Calculated properties

* NbWS4 [Pmma], nanosheet, 2 layers: PBE+D3(BJ) calculated band gap 0.0 eV
* NaYS2 [R-3m], (11-20) slab, 6.0 Å film: PBE calculated band gap 1.7 eV [measured: NaYS2 (R-3m): band gap = 4.01 eV (doped, band edge in photoluminescence excitation)]